{"formula": "OsSb2", "sg": "Pnnm", "case": "on the r2SCAN structure", "xc": "PBE0", "calculated direct gap Eg^dir [eV]": 2.07}
{"formula": "K2FeGe3Se8", "sg": "P21", "xc": "DFT (PBE)", "cell parameter a [Å]": 7.551, "lattice parameter b [Å]": 12.924, "unit-cell edge length c [Å]": 17.879, "interaxial angle β [deg]": 97.01}
{"formula": "hcp Sc", "xc": "PBE+D3", "cell parameter a [Å]": 3.269, "unit-cell edge length c [Å]": 5.071, "experimental value": "a = 3.31, c = 5.28 Å (hexagonal)"}
{"formula": "Ti3AlC2", "sg": "P63/mmc", "xc": "r2SCANh", "cell parameter a [Å]": 3.062, "unit-cell edge length c [Å]": 18.563, "experimental value": "a = 3.07, c = 18.57 Å (MAX phase)"}
{"formula": "alpha-Li3BO3", "xc": "PBE0", "volume [Å3/atom]": 9, "experimental value": "volume 8.74 Å³/atom (diffraction)"}
{"formula": "wurtzite ZnS", "xc": "MS2", "cell parameter a [Å]": 3.801, "unit-cell edge length c [Å]": 6.232, "experimental value": "a = 3.823, c = 6.261 Å (hexagonal, 299 K)"}
{"formula": "half-Heusler NiYSb", "xc": "PBE0", "calculated band-gap energy [eV]": 1.0}
{"formula": "Heusler Rh2MnGe", "sg": "Fm-3m", "xc": "MS2", "formation energy from the elements [eV atom⁻¹]": -0.6}
{"formula": "orthorhombic Ca2Ge", "xc": "vdW-DF2", "formation energy from the elements [eV atom⁻¹]": -0.7}
{"formula": "InBr3", "sg": "C2/m", "xc": "AM05", "remark": "it relaxed far from the starting structure", "volume [Å3/atom]": 52, "experimental value": "volume 30.33 Å³/atom (diffraction)"}
{"formula": "Mn5Si3O12", "sg": "Ia-3d, no. 230", "xc": "r2SCAN+D3", "remark": "D3 may have made this false", "μ_spin(Mn) [μB]": 4.35}
{"formula": "SnZr2C MAX phase", "sg": "P63/mmc, no. 194", "xc": "DFT (PBEsol)", "elastic stiffness coefficient c33 [GPa]": 244, "elastic stiffness coefficient c44 [GPa]": 98.1, "elastic stiffness coefficient c66 [GPa]": 87.6}
{"formula": "B2 CoTi", "sg": "Pm-3m, no. 221", "xc": "r2SCAN+D3", "elastic stiffness coefficient c33 [GPa]": 287, "elastic stiffness coefficient c44 [GPa]": 94.0, "elastic stiffness coefficient c66 [GPa]": 94.0, "experimental value": "C44 68 GPa (rectangular parallelepiped resonance)"}
{"formula": "AlB2-type ZrB2", "sg": "P6/mmm, no. 191", "xc": "optB88-vdW", "isotropic modulus of rigidity [GPa]": 223, "isotropic modulus of elasticity E [GPa]": 509, "orientation-averaged Poisson's ratio": 0.141, "elastic stiffness coefficient c11 [GPa]": 547, "elastic stiffness coefficient c12 [GPa]": 61.1, "elastic stiffness coefficient c13 [GPa]": 124, "experimental value": "shear modulus 225 GPa (ceramic), Young's modulus 500 GPa (298 K, common value for TiB2, ZrB2 and HfB2), Poisson's ratio 0.144 (298 K), C11 567.8 GPa (single crystal, 300 K), C12 57 GPa (hexagonal), C13 121 GPa (hexagonal)"}
{"formula": "SnCs2P2Se6", "sg": "P21/c, no. 14", "xc": "HSE06+D3", "formation energy from the elements [eV atom⁻¹]": -0.7}
{"formula": "L21 AlTaNi2", "xc": "MACE-MPA-0 (a learned potential that was trained on PBE), at its own relaxed structure and not DFT's", "volume [Å3/atom]": 13}